Calculated properties

GGA-PBEsol predicts that zinc-blende ZnS (space group F-43m) has a unit cell dimension a of 5.359 angstrom, a ρ of 4.206 g/cm3, a mean nearest-neighbor separation of 2.320 angstrom and a shortest interatomic distance d_min of 2.320 angstrom. Experimentally, ZnS (F-43m) has a = 5.406 Å (sphalerite, synthetic) and a density of 4.1 g/cm³ (zinc blende, average for mineral).
GGA-PBEsol predicts that molybdenum on the titanium site (site 1 of 3) in Ti3NbCN3 (space group R3m, #160) (on 1 of 12 sublattice sites) has a unit cell dimension a of 3.025 angstrom, a c-axis lattice parameter of 29.65 angstrom, an average distance from the dopant site to its 6 nearest neighbors of 2.158 angstrom and a lattice volume change on a per-atom basis of 0.364 %.
GGA-PBEsol gives FeCo2Si (space group Fm-3m) a unit cell dimension a of 5.566 angstrom, a ρ of 7.774 g/cm3, a mean nearest-neighbor separation of 2.410 angstrom and a shortest interatomic distance d_min of 2.410 angstrom. Measurements on it find a = 5.64 Å (bulk).
PBE+D3(BJ) gives TiOCl (space group Pmmn, #59) a unit cell dimension a of 3.232 angstrom, a b lattice parameter of 3.994 angstrom, a c-axis lattice parameter of 7.424 angstrom, a ρ of 3.442 g/cm3, a mean nearest-neighbor separation of 2.134 angstrom and a mean spacing of neighbouring layers of 7.424 angstrom. Measurements on TiOCl (Pmmn) find a = 3.361, b = 3.786, c = 8.045 Å (diffraction, on the paper's own axes) and a density of 3.14 g/cm³ (298 K).
GGA-PBEsol predicts that LaO (space group Fm-3m, #225) has a unit cell dimension a of 5.087 angstrom, a ρ of 7.814 g/cm3, a mean nearest-neighbor separation of 2.544 angstrom and a shortest interatomic distance d_min of 2.544 angstrom. As measured, LaO (Fm-3m) has a = 5.145 Å (polycrystal, 295 K, synchrotron powder XRD).
GGA-PBE gives ordered ZnSe0.5Te0.5 (space group P3m1, #156) a unit cell dimension a of 4.212 angstrom, a c-axis lattice parameter of 6.915 angstrom, a ρ of 5.273 g/cm3, a mean nearest-neighbor separation of 2.536 angstrom and a shortest interatomic distance d_min of 2.486 angstrom.
GGA-PBE predicts that tellurium on the arsenic site (site 4 of 5) in ordered Ga0.6Al0.4As (space group Cm, #8) (on 1 of 15 sublattice sites) has a unit cell dimension a of 7.116 angstrom, a b lattice parameter of 4.113 angstrom, a c-axis lattice parameter of 16.84 angstrom, an average distance from the dopant site to its 4 nearest neighbors of 2.726 angstrom and a lattice volume change on a per-atom basis of 2.564 %.
GGA-PBEsol gives ordered NaMnAs0.5Sb0.5 (space group P4mm, #99) a unit cell dimension a of 4.162 angstrom and a c-axis lattice parameter of 7.238 angstrom.
r²SCAN predicts that nitrogen on the oxygen site (4-fold site) in Ba2ZrPbO6 (space group I4/m, #87) (dopant: N, 8.33%) has a unit cell dimension a of 5.998 angstrom, a c-axis lattice parameter of 8.582 angstrom, an average distance from the dopant site to its 2 nearest neighbors of 2.189 angstrom and a lattice volume change on a per-atom basis of 1.188 %.
GGA-PBEsol gives nitrogen on the oxygen site (next to 2 Ti) in Ba2TiTaO6 (space group Cmmm, #65) (on 1 of 18 sublattice sites) a unit cell dimension a of 8.076 angstrom, a b lattice parameter of 8.074 angstrom, a c-axis lattice parameter of 4.050 angstrom, an average distance from the dopant site to its 2 nearest neighbors of 1.913 angstrom and a lattice volume change on a per-atom basis of 0.541 %.
LDA gives LaYO3 (space group C2/m, #12) a unit cell dimension a of 13.24 angstrom, a b lattice parameter of 3.729 angstrom, a c-axis lattice parameter of 6.555 angstrom, a ρ of 6.491 g/cm3, a mean nearest-neighbor separation of 2.260 angstrom and a β angle of the conventional unit cell of 119.3 °.
rev-vdW-DF2 predicts that ordered MoS0.25Se0.25Te1.5 (space group Pm, #6) has a unit cell dimension a of 5.978 angstrom, a b lattice parameter of 3.457 angstrom, a c-axis lattice parameter of 13.87 angstrom and a β angle of the conventional unit cell of 90.03 °.
GGA-PBEsol gives ordered Mg0.25Cd0.5Zn0.25O (space group Pm, #6) a unit cell dimension a of 5.275 angstrom, a b lattice parameter of 3.409 angstrom, a c-axis lattice parameter of 6.130 angstrom and a β angle of the conventional unit cell of 90.04 °.
PBE+D3(BJ) predicts that HfTi4Se10 (space group P-3m1) has a unit cell dimension a of 3.534 angstrom and a c-axis lattice parameter of 29.41 angstrom.
r²SCAN gives FeCo2NiB4 (space group Amm2) a unit cell dimension a of 5.991 angstrom, a b lattice parameter of 2.873 angstrom and a c-axis lattice parameter of 7.214 angstrom.
GGA-PBE gives phosphorus on the sulfur site in shandite-type Ni3Sn2S2 (space group R-3m, #166) (dopant: P, 25%) a unit cell dimension a of 5.477 angstrom, a c-axis lattice parameter of 13.36 angstrom, an average distance from the dopant site to its 3 nearest neighbors of 2.191 angstrom and a lattice volume change on a per-atom basis of -1.714 %.
GGA-PBEsol gives Ge3Si5 (space group R3m) a unit cell dimension a of 3.911 angstrom and a c-axis lattice parameter of 38.25 angstrom.
GGA-PBEsol predicts that InGa2Al3P6 (space group Cm, #8) has a unit cell dimension a of 6.769 angstrom, a b lattice parameter of 11.73 angstrom, a c-axis lattice parameter of 6.758 angstrom, a ρ of 3.421 g/cm3, a mean nearest-neighbor separation of 2.371 angstrom and a β angle of the conventional unit cell of 109.5 °.
r2SCAN+rVV10 gives Cl substituting for Te (site 1 of 2) in W2SSeTe2 (space group P3m1) (1 in 8) a unit cell dimension a of 3.355 angstrom, a c-axis lattice parameter of 13.48 angstrom, an average distance from the dopant site to its 3 nearest neighbors of 2.490 angstrom and a lattice volume change on a per-atom basis of -1.679 %.
GGA-PBEsol predicts that FeCoSi4 (space group C2/m) has a unit cell dimension a of 12.49 angstrom, a b lattice parameter of 3.759 angstrom, a c-axis lattice parameter of 6.541 angstrom, a ρ of 4.987 g/cm3 and a β angle of the conventional unit cell of 100.1 °.
PBE+D3(BJ) predicts that Janus SnSSe has a unit cell dimension a of 3.749 angstrom and a c-axis lattice parameter of 5.892 angstrom.
GGA-PBEsol gives ordered ReNi2Ga0.5Al0.5 (space group C2/m, #12) a unit cell dimension a of 7.958 angstrom, a b lattice parameter of 3.760 angstrom and a c-axis lattice parameter of 7.381 angstrom.
GGA-PBEsol predicts that barium on the rubidium site in RbMgH3 (space group Pm-3m, #221) (on 1 of 8 sublattice sites) has a unit cell dimension a of 4.096 angstrom, an average distance from the dopant site to its 12 nearest neighbors of 2.789 angstrom and a lattice volume change on a per-atom basis of 2.189 %.
GGA-PBE predicts that aluminum on the silicon site (site 4 of 4) in ordered W0.75Mo0.25Si2 (space group P2/m, #10) (on 1 of 16 sublattice sites) has a unit cell dimension a of 4.568 angstrom, a b lattice parameter of 4.562 angstrom, a c-axis lattice parameter of 7.902 angstrom, an average distance from the dopant site to its 10 nearest neighbors of 2.652 angstrom and a lattice volume change on a per-atom basis of 0.664 %.